MACE-MPA-0 (machine-learned potential) predicts that an ultrathin sheet of HfSe2 (in-plane uniaxial ε = +1.6%, ⊥ shortest lattice translation) has a minimum optical phonon frequency ω_min at the Γ point (imaginary modes negative) of 106.5 cm-1.
PBE predicts that ZnSiN2 (space group R-3m, #166) ((0001) plane strained biaxially by -1%) has a lattice strain perpendicular to the (0001) planes of 0.373 %.
LDA predicts that FeCuBC (space group Amm2, #38) (remark: not the ground state; doubtful) has a formation energy per atom of 0.28 eV atom⁻¹.
PBE gives BaB6 (space group Pm-3m, #221) (remark: without LO-TO splitting) a highest optical phonon frequency at Γ of 1064 cm-1.
PBE+U predicts that Sr4V2BiO9 (space group Cm, #8) has a unit-cell edge length a of 5.467 Å, a cell length b of 30.46 Å, a c lattice constant of 3.864 Å and an angle β between the conventional lattice vectors a and c of 134.1 degrees.
PBE+D3(BJ) gives hexagonal HgO (-0.75% [1-100] uniaxial strain) (remark: without LO-TO splitting) a highest optical phonon frequency at Γ of 552 cm-1.
PBEsol gives B2 AuZn a N(E) within ~0.2 eV of EF of 0.233 states/eV per atom, a mean carrier speed at the Fermi energy of 15.23 10⁵ m/s, a GH of 26.03 GPa, a VRH Young's modulus of 73.64 GPa, a C11 of 152.8 GPa and a C12 of 139.2 GPa. When it is measured, the C11 is 141.8 GPa (single crystal, ultrasonic pulse echo) and the C12 is 133.9 GPa (single crystal, experiment).
PBEsol gives ZrPtSi4 (space group Amm2, #38) a volume of 15.2 Å^3/atom.
MACE-MPA-0 (machine-learned potential) gives LiBiO3 (space group R3c, #161) a bulk modulus B of 80 GPa.
PBEsol predicts that tetragonal PtS ((001) plane strained biaxially by -1%) (remark: without LO-TO splitting) has a highest optical phonon frequency at Γ of 477 cm-1.
SCAN gives LiRhAl2 (space group Fm-3m) a N(E) within ~0.2 eV of EF of 0.346 states/eV per atom and a mean carrier speed at the Fermi energy of 8.698 10⁵ m/s.
LDA gives Cd4S2SeTe (space group P4mm, #99) a N(E) within ~0.2 eV of EF of 0.129 states/eV per atom.
HSE06@PBE gives WMoSe3Te (space group P3m1, #156) (-2.25% [1-100] uniaxial strain) a computed band-gap energy of 1.09 eV.
PBEsol gives CsSi (space group Cmcm, #63) a formation energy per atom of 0.05 eV atom⁻¹.
rev-vdW-DF2 predicts that CuBiNCl (space group R3m, #160) has a mh* (harmonic average over directions) of 0.852 mₑ.
PBEsol gives Hf3TiO8 (space group Immm, #71) (+3% [100] uniaxial strain, lateral dimensions fixed) (remark: doubtful) an effective mass of electrons of 1.57 mₑ.
LDA predicts that BaTiO3 (space group Amm2, #38) ((001) plane strained biaxially by +3.6%) has a strain energy Es of 34.73 meV per atom and an average in-plane stress (tensile positive) of 11.68 GPa.
PBE predicts that SnPN3 (space group Amm2) has a computed direct band gap of 1.364 eV.
r²SCAN predicts that BaCaHf2O6 (space group P4/mmm, #123) (10 GPa) has a volume of 13.3 Å^3/atom.
MACE-MPA-0 (machine-learned potential) predicts that Co7Cu (space group C2/m) has a volume of 11.0 Å^3/atom.
PBEsol gives Ag7Mg (space group P-6m2) (on the lattice of Li7Mg) a mean nearest-neighbour (NN) spacing of 3.026 Å and an average distance from the Ag site to its 12 nearest neighbors of 3.058 Å.
PBEsol predicts that ScYN2 (space group P2/m, #10) has a volume of 12.8 Å^3/atom.
WC predicts that Cs4BiTaCl12 (space group R-3m, #166) ((0001) plane strained biaxially by +1%) has a mh* (harmonic average over directions) of 3.612 mₑ.
PBE+D3(BJ) predicts that Mo3WSe8 (space group Imm2) (+3.6% biaxial strain in the (010) plane) has a unit-cell edge length a of 3.397 Å, a cell length b of 25.12 Å, a c lattice constant of 5.885 Å, a crystallographic density Dx of 7.296 g/cc, a mean nearest-neighbour (NN) spacing of 2.554 Å and a shortest Se–neighbor distance in the first coordination shell of 2.551 Å.